First-principles data

With PET-OMAD-S (machine-learned potential), we obtain for cubic MgScCu2 (No. 225) (remark: without LO-TO splitting) a top zone-centre optical mode of 277 1/cm.
With DFT-r2SCAN, we obtain for rhombohedral In3Al2P3Sb2 (No. 160) an atomic volume of 27.1 A^3/atom.
Experiment gives BaSiO3 (P212121) a formation enthalpy of -1623.6 kJ/mol (298 K). With optPBE-vdW, we obtain for cubic perovskite BaSiO3 (Pm-3m) a ΔEf of -2.71 eV per atom.
With PBEsol0, we obtain for rhombohedral NaSrTeI (No. 160) (on the lattice of NaCaTeI) a calculated minimum direct band gap of 4.009 eV.
Calculations on Ta10MoW (C2/m) with HSEsol+SOC yield a calculated VBM–CBM gap of 0.00 eV.
Calculations on tetragonal Ti2Rh2SbAs (No. 115) with DFT-HSE06 yield a stiffness matrix element C13 of 133.8 GPa, a stiffness matrix element C33 of 243.4 GPa, a stiffness matrix element C44 of 74.96 GPa, a Voigt-Reuss-Hill Poisson ratio ν_VRH of 0.328, a speed of sound (longitudinal, polycrystalline) of 5.739 km s⁻¹ and a polycrystalline shear wave velocity of 2.906 km s⁻¹.
With r2SCAN+rVV10, we obtain for alpha-lead(II) oxide (+1.6% uniaxial strain along [100], other dimensions held) a minimum optical phonon frequency ω_min at the Γ point (imaginary modes negative) of 84.65 1/cm.
Calculations on CaNi2Si (Pmmn) with PET-OMat-S (machine-learned potential) (remark: without LO-TO splitting) yield a top zone-centre optical mode of 407 1/cm.
Calculations on trigonal Zr3PtSe8 (No. 164) (at 1.5 GPa) with r2SCAN+D3(BJ) yield a ΔV/V of -4.021 %.
With DFT (LDA), we obtain for trigonal BaCaAu2Sb2 (No. 164) an atomic volume of 25.9 A^3/atom.
Calculations on K2Mg3PbP4 (C222) with DFT-PBEsol (remark: doubtful) yield a static k value of 18.9.
With DFT-r2SCAN, we obtain for rhombohedral Y2B (No. 166) a D(E) averaged from about 0.2 eV below to about 0.2 eV above EF of 1.554 states/eV per atom and a ⟨vF⟩ of 1.739 10⁵ m/s.
Experimentally, unstrained ScN (Fm-3m) has a volume of 10.94 Å³/atom (diffraction). Calculations on cubic scandium nitride (+3% uniaxial strain along [111]) with PET-MAD-S 1.6 (machine-learned potential) yield an atomic volume of 11.5 A^3/atom.
Calculations on Ba3STe2 (I4/mmm) with DD-r2SCANH yield a calculated VBM–CBM gap of 2.85 eV.
In the lab, CsScS2O8 (trigonal, anhydrous alum type, P321) shows a formation enthalpy of -619.4 kcal/mol (298 K, solution calorimetry). With r2SCAN+D3(BJ)-ATM, we obtain for trigonal CsScS2O8 (No. 164) a ΔEf of -2.26 eV per atom.
Calculations on monoclinic Ca2N2S (No. 15) (+0.8% uniaxial strain along [010]) with DFT-r2SCAN yield a D(E) averaged from about 0.2 eV below to about 0.2 eV above EF of 0.480 states/eV per atom, an E_strain of 0.257 meV/atom and a tension-positive uniaxial stress of 0.533 GPa.